| Compound | Space group | Case | Functional | Remark | Highest zone-center phonon [cm⁻¹] | measured |
|---|---|---|---|---|---|---|
| rutile tin(IV) oxide | - | under biaxial strain of +2% in the (100) plane | PET-OMAD-S+D3(BJ) (machine-learned potential) | without LO-TO splitting | 727 | unstrained SnO2 (rutile, P42/mnm): highest zone-centre phonon = 777 cm⁻¹ (single crystal, B2g mode) |
| LaAsTe | P4/nmm, no. 129 | - | DFT-PBEsol | without LO-TO splitting | 170 | - |
| CaLaNi2Si4 | Amm2, no. 38 | at 6 gigapascals | DFT-HSE06 | without LO-TO splitting | 423 | - |
| HfIrRhSn | I-4m2, no. 119 | - | PET-OMAD-S (machine-learned potential) | without LO-TO splitting | 188 | - |
| Rb2Ag2TiSe4 | C222, no. 21 | lattice parameters set to K2Ag2TiSe4 values | DFT-r2SCAN | without LO-TO splitting | 328 | - |
| LiZrRuAs | F-43m | - | SevenNet-0+D3(BJ) (machine-learned potential) | without LO-TO splitting | 343 | - |
| Cu3TaSe2Te2 | Cmm2, no. 35 | - | DFT-r2SCAN | without LO-TO splitting | 275 | - |
| ordered Si0.5Ge0.5 | Cm, no. 8 | at 3 gigapascals | DFT-PBEsol | without LO-TO splitting | 494 | Si0.5Ge0.5 (diamond-type random alloy, Fd-3m): highest zone-centre phonon = 490 cm⁻¹ (film, 300 K, Raman scattering) |
| Hf2Ge | I4/mcm | -3% biaxial strain in the (001) plane | DFT-r2SCAN | without LO-TO splitting | 258 | - |
| ScNiF6 | R-3, no. 148 | - | DFT-PBEsol | doubtful; without LO-TO splitting | 611 | - |
| wurtzite MgSe | P63mc | +2.25% uniaxial strain along [1-100] | PET-OMat-S+D3(BJ) (machine-learned potential) | without LO-TO splitting | 292 | - |
| ZrSn2Se4Te2 | P3m1, no. 156 | - | r2SCAN+D3(BJ) | without LO-TO splitting | 247 | - |
| TiNbGe | Ima2, no. 46 | - | MACE-MPA-0 (machine-learned potential) | without LO-TO splitting | 253 | - |
| PbSi3O8 | P2/m | - | DFT-PBEsol | without LO-TO splitting | 897 | - |
| ordered AgGa2.5Al0.5 | I4/mmm, no. 139 | - | MACE-MPA-0 (machine-learned potential) | without LO-TO splitting | 175 | - |
| ordered Mg0.6Zn0.4O | C2/m, no. 12 | under biaxial strain of +0.75% in the (010) plane | DFT-HSE06 | without LO-TO splitting | 570 | - |
| NbGaCl6 | R-3, no. 148 | - | DFT-PBEsol | without LO-TO splitting | 344 | - |
| Zr3S4Te2 | P-3m1, no. 164 | (0001) biaxial strain, ε∥ = +1%, ε⊥ = 0 | rVV10 | without LO-TO splitting | 296 | - |
| hcp gold | P63/mmc, no. 194 | - | DFT-PBEsol | without LO-TO splitting | 145 | - |
| VPd2Ag | P4/mmm | - | DFT-r2SCAN | without LO-TO splitting | 272 | - |
| Y3PdCu2 | P4/mmm, no. 123 | - | DFT-PBEsol | without LO-TO splitting | 169 | - |
| CaIr2SiPb | I4mm, no. 107 | - | DFT-PBEsol | without LO-TO splitting | 393 | - |
| BaAg4Sb2 | R-3m, no. 166 | - | MACE-MPA-0 (machine-learned potential) | without LO-TO splitting | 123 | - |
| Ba4BiAs3O10 | P1, no. 1 | lattice parameters set to Ba4BiSb3O10 values | DFT-r2SCAN | without LO-TO splitting | 718 | - |
| ZrTaSi | Fmmm, no. 69 | - | PET-OMAD-S (machine-learned potential) | without LO-TO splitting | 385 | - |
| ordered WVSi1.5Ge0.5 | Pm, no. 6 | - | DFT-PBEsol | without LO-TO splitting | 439 | - |
| Hf3Ti2In | Cmmm | at 1.5 GPa | DFT-HSE06 | without LO-TO splitting | 258 | - |
| LiInSSe | I212121, no. 24 | -3% [100] uniaxial strain | DFT-r2SCAN | without LO-TO splitting | 365 | - |
| tantalum diarsenide | P6222, no. 180 | at 10 gigapascals | DFT-r2SCAN | without LO-TO splitting | 231 | TaAs2 (C2/m): highest zone-centre phonon = 286 cm⁻¹ (by Raman scattering, on a single crystal) |
| NiSiS3 | C2/m, no. 12 | - | rVV10 | without LO-TO splitting | 554 | - |
| ordered MgS0.2Se0.6Te0.2 | R3m, no. 160 | - | DFT-r2SCAN | without LO-TO splitting | 380 | - |
| ordered In0.25Al0.75P0.5As0.5 | Cm, no. 8 | - | DFT-r2SCAN | without LO-TO splitting | 426 | - |